{"compound": "Al1 Sb1", "space_group": "Pm-3m", "experiment": "Al1 Sb1 (F-43m): volume = 28.86 Å³/atom (diffraction)", "method": "r2SCAN meta-GGA", "V/N [Å³/atom]": 22.0}
{"compound": "hexagonal CdTe", "space_group": "P63mc", "experiment": "CdTe (F-43m): volume = 34.01 Å³/atom (diffraction)", "method": "Stillinger-Weber (force field)", "V/N [Å³/atom]": 34.4}
{"compound": "Ga1 H9 Y2", "space_group": "P-3m1", "method": "DFT (PBE)", "directionally averaged hole effective mass (harmonic mean) [m_0]": 0.614}
{"compound": "layered perovskite Sr2TiO4", "system": "-1.5% biaxial strain in the (100) plane", "experiment": "unstrained Sr2TiO4 (I4/mmm): volume = 13.58 Å³/atom (diffraction)", "method": "PET-MAD-S 1.6+D3(BJ) (machine-learned potential)", "V/N [Å³/atom]": 13.2}
{"compound": "ordered Cd0.5Zn0.5In2O4", "space_group": "F-43m", "method": "DFT (PBEsol)", "remark": "without LO-TO splitting", "highest Γ-point phonon frequency [1/cm]": 615}
{"compound": "HgZn3Se2Te2", "space_group": "P3m1", "system": "-3% biaxial strain in the (0001) plane", "method": "PBEsol+D3(BJ)", "V/N [Å³/atom]": 25.6}
{"compound": "Au2 Cs1 Sc3 Te6", "space_group": "C2/m", "system": "+0.75% uniaxial strain along [010]", "method": "DFT-LDA", "V/N [Å³/atom]": 28.9}
{"compound": "Si9 Sn5", "space_group": "R3m", "method": "PET-OMAD-S (machine-learned potential)", "Voigt–Reuss–Hill shear modulus [GPa]": 30.64, "polycrystalline Young's modulus (Hill) [GPa]": 79.31}
{"compound": "ordered YSc0.5In0.5N2", "space_group": "C2/m", "method": "DFT-LDA", "calculated E_gap [eV]": 0.83}
{"compound": "GeSi3", "space_group": "P3m1", "system": "-3% biaxial strain in the (0001) plane", "method": "DFT-LDA", "strain energy [meV per atom]": 26.66, "mean in-plane normal stress in the tension-positive convention [GPa]": -7.331}
{"compound": "C1 Si1 Sn2", "space_group": "P-4m2", "method": "PET-MAD-S 1.6 (machine-learned potential)", "lowest ω_opt(Γ) (< 0 if imaginary) [1/cm]": 96.25}
{"compound": "S1 Sn1", "system": "sheet", "method": "HSE06@PBE", "calculated lowest direct band-gap energy E_dir [eV]": 1.899}